DFT results

Crystal & Symmetry & Case & Theory & Remark & Result & measured \\
\hline
FeB-type zirconium monosilicide & - & +3.38% shear deformation between [010] and [100] & DFT (LDA) & - & near-Fermi-level density of states (DOS, window half-width ≈ 0.2 eV) 0.264 states/eV per atom & - \\
Cs5NaSe3 & P-62m & - & PET-OMAD-S (machine-learned potential) & - & Hill shear modulus 2.76 GPa; polycrystalline Young's modulus (Hill) 7.63 GPa; elastic stiffness coefficient c$_{11}$ 26.46 GPa; elastic stiffness coefficient c$_{12}$ 21.59 GPa; elastic stiffness coefficient c$_{13}$ 1.01 GPa; elastic stiffness coefficient c$_{33}$ 13.44 GPa & - \\
PtCoSi & F$\bar{4}$3m & - & DFT-PBEsol & - & calculated bandgap 0.00 eV & - \\
ordered W$_{0.5}$Mo$_{0.5}$STe & P$\bar{6}$m2 & - & PET-OMAD-S+D3(BJ) (machine-learned potential) & - & enthalpy of formation -0.51 eV/atom & - \\
TiCo$_2$Al$_2$ & I4/mmm & - & DFT (LDA) & - & calculated bandgap 0.00 eV & - \\
TiWC & P3m1 & (10$\bar{1}$0) biaxial strain, ε = +2% & DFT-PBEsol & - & mean magnitude of the group velocity on the Fermi surface 2.253 10⁵ m/s; strain energy E$_s$ 13.74 meV atom⁻¹; average in-plane stress (σ$_{xx}$ + σ$_{yy}$)/2 (tensile > 0) 8.767 GPa & - \\
IrCu$_2$ & P$\bar{3}$m1 & under biaxial strain of -4.5% in the (0001) plane, other dimensions fixed & DFT-PBE & without LO-TO splitting & highest-frequency Γ mode without LO–TO splitting 273 cm^-1 & - \\
wurtzite AlAs & P63mc & - & revPBE+D3(BJ) & - & V/N 22.2 Å^3/atom & AlAs (F-43m): volume = 22.67 Å³/atom (diffraction) \\
WAg & R$\bar{3}$m & - & DFT-PBEsol & - & near-Fermi-level density of states (DOS, window half-width ≈ 0.2 eV) 0.651 states/eV per atom; mean magnitude of the group velocity on the Fermi surface 5.857 10⁵ m/s; total-energy difference E − E_Cmmm -58.99 meV atom⁻¹ & - \\
SrPbSn$_2$O$_6$ & I$\bar{4}$2m & - & SevenNet-0 (machine-learned potential) & - & enthalpy of formation -1.84 eV/atom & - \\
ilmenite-type MnGeO3 & R-3 & -1% uniaxial strain along [0001] & DFT-PBEsol & - & strain averaged over the two transverse directions 0.257 % & - \\
cesium silver bismuth chloride (Cs$_2$AgBiCl$_6$) & P4/mmm & - & MACE-MPA-0 (machine-learned potential) & - & Hill shear modulus 6.66 GPa; polycrystalline Young's modulus (Hill) 17.57 GPa; elastic stiffness coefficient c$_{11}$ 53.85 GPa; elastic stiffness coefficient c$_{12}$ 9.27 GPa; elastic stiffness coefficient c$_{13}$ 6.48 GPa; elastic stiffness coefficient c$_{33}$ 16.56 GPa & - \\
RhCu & R$\bar{3}$m & - & DFT-r2SCAN & doubtful: it includes the strain energy of another functional's geometry & total-energy difference E − E_Pmma -27.57 meV atom⁻¹ & - \\
TaNbS2Se2 & P-6m2 & - & PBE+D3(BJ) & - & near-Fermi-level density of states (DOS, window half-width ≈ 0.2 eV) 0.857 states/eV per atom & - \\
MgCd$_2$PAs & P3m1 & +2.4% axial strain in the [11$\bar{2}$0] direction & DFT-PBEsol & - & lowest ω$_{opt}$(Γ) (< 0 if imaginary) 69.04 cm^-1 & - \\
MgNi$_2$O$_4$ & Fd$\bar{3}$m & - & DFT (LDA) & - & near-Fermi-level density of states (DOS, window half-width ≈ 0.4 eV) 0.603 states/eV per atom; spin polarisation of the electronic states near the Fermi level 73.30 %; maximum local spin moment 0.725 Bohr magnetons & - \\
ordered Ge$_{0.125}$Si$_{0.875}$ & I$\bar{4}$2m & - & DFT-PBEsol & - & m$_e$* 0.32 m₀ & - \\
Sc$_2$La & Fd$\bar{3}$m & - & DFT-PBE & - & enthalpy of formation 0.27 eV/atom & - \\
Cu$_3$VSe$_2$S$_2$ & Cmm2 & (010) biaxial strain, ε = -1.2% & DFT-r2SCAN & - & V/N 20.3 Å^3/atom & - \\
LiHP$_2$O$_6$ & R32 & - & PBE+D3(BJ) & - & V/N 6.8 Å^3/atom & - \\
Y$_3$Si$_6$N$_{11}$ & P4bm & at 1.5 GPa & HSE06@PBE & - & calculated bandgap 4.43 eV & - \\
Na$_4$MgTe$_2$Cl$_2$ & I4/mmm & - & SevenNet-l3i5 (machine-learned potential) & - & V/N 26.0 Å^3/atom & - \\
rutile zinc fluoride & P4$_2$/mnm & - & PBE+D4 & - & calculated lowest direct band-gap energy E$_{dir}$ 3.467 eV & band gap = 7.0 eV \\
GePbC & P3m1 & - & MACE-MPA-0 (machine-learned potential) & without LO-TO splitting & highest-frequency Γ mode without LO–TO splitting 588 cm^-1 & - \\